DFT results

compound, symmetry, system, experimental value, functional, remark, magnetization M [μ_B/atom]
FeCdIn8, #21, sheared by +5.4% between the [010] and [100] axes, -, DFT-PBEsol, -, 0.17
Sr4Fe2O7, #64, -, -, PBE+U, -, 0.00
MnBi2S4, -, "sheet, +1% biaxial strain in its plane", -, PBEsol+U, -, 0.71
RhCoAs, #62, -, -, DFT-PBEsol, -, 0.13
CrMnB8, #10, -, -, MS2, -, 0.07
H4MnO2BrCl, #8, +0.5% uniaxial deformation along [010], -, DFT-PBE, -, 0.56
L12-ordered Fe3Pd, -, opposite spins on successive (111) layers, -, DFT-PBEsol, -, 0.00
Na2MnV3O8, #146, -, -, DFT-PBE, not the ground state, 0.57
FeNiGe, P63/mmc, -, -, TPSS, -, 0.82
PbFe2OS2, #59, -, -, DFT-PBEsol, -, 0.99
CoNiAl2, #123, -1.2% biaxial strain parallel to (110), -, DFT-PBE, -, 0.11
Mo2Fe, #69, +3% uniaxial deformation along [001], -, vdW-DF-C09, -, 0.72
tetragonal perovskite SrRuO3, #140, -, "SrRuO3 (perovskite): saturation moment per atom = 0.32 μB (approximate, ground state)", DFT (LDA), -, 0.29
MoReS2Se2, #156, -, -, WC, -, 0.03
GdFe4As2, #136, -, -, PBE+U, -, 0.07
Cs3FeF6, #225, -, -, AM05, -, 0.50
Fe4Ta2O9, #165, -0.75% biaxial strain parallel to (0001), -, DFT-PBE, -, 1.07
FeNi7, #65, -2.4% uniaxial deformation along [001], -, DFT-PBEsol, -, 0.86
ordered Fe3AlSn0.5Si1.5, #156, -, -, r2SCAN+rVV10, -, 0.83
FeMn2CSn, #123, at 2 GPa, -, DFT-PBE, -, 0.58
FeTi2Te3Se, Cm, -, -, LAK, -, 0.58
MgMnSnO4, #74, -, -, DFT-r2SCAN, -, 0.00
Mn3FeP4, #6, "(010) biaxial strain, ε∥ = +1.5%, ε⊥ = 0", -, DFT-PBE, -, 0.58
CuFe, #187, -, "CuFe (alloy, Fm-3m): saturation moment per atom = 1.162 μB (0 K, saturation magnetization)", DFT-PBE, -, 1.25
AuCrO2, #12, -, -, HSEsol, -, 0.00
Fe2Pt2Ni3, #139, -, -, AM05, -, 0.86
NiFe, #166, -, "Fe0.5Ni0.5 (alloy, Fm-3m): saturation moment per atom = 1.69 μB (experimental value quoted from Swartzendruber et al.)", DFT-PBEsol, -, 1.53
SrFe2TiO6, #155, -, -, AM05, not the ground state, 0.60
V3GeSe8, -, "2D form, biaxially strained in plane by +1.2%", -, DFT-PBE, -, 0.06
MnGeO3, R3c, -2.4% biaxial strain in the (0001) plane, -, RPBE, -, 0.00
Ni3GeO4, #8, +1% uniaxial deformation along [001], -, r2SCAN+rVV10, -, 0.75
Sc2Ni2N3I3, #187, -, -, HSEsol, -, 0.15